compound & symmetry & case & functional & result & measured \\
\hline
AlCo$_{3}$ & Pm$\bar{3}$m & - & DFT (PBE) & average DOS within approximately ±0.2 eV of the Fermi level 1.561 states/eV per atom; mean carrier speed at the Fermi energy 1.613 10⁵ m/s; DOS spin polarization near E$_{F}$ -84.00 %; G$_{H}$ 41.39 GPa; E$_{Hill}$ 115.6 GPa; second-order elastic constant C$_{11}$ 200.2 GPa & - \\
BiTeCl & P6$_{3}$mc & -0.75% [0001] uniaxial strain & r²SCAN+SOC & CBM effective mass 0.41 m₀ & BiTeCl (P63mc): electron mass 0.2 m_e (doped, in the basal plane, Shubnikov-de Haas oscillations) \\
InGaN$_{2}$ & P3m1 & shear strain of +2.4% between the [0001] and [1$\bar{1}$00] directions & DFT (PBEsol) & E(ε) − E(0) 1.448 meV atom⁻¹; shear stress 1.446 GPa & - \\
Ta$_{2}$RuFe & P4/mmm & - & r2SCAN meta-GGA & average DOS within approximately ±0.2 eV of the Fermi level 0.560 states/eV per atom; mean carrier speed at the Fermi energy 3.991 10⁵ m/s; DOS spin polarization near E$_{F}$ 38.89 %; largest single-site spin moment (m$_{max}$) 1.870 Bohr magnetons & - \\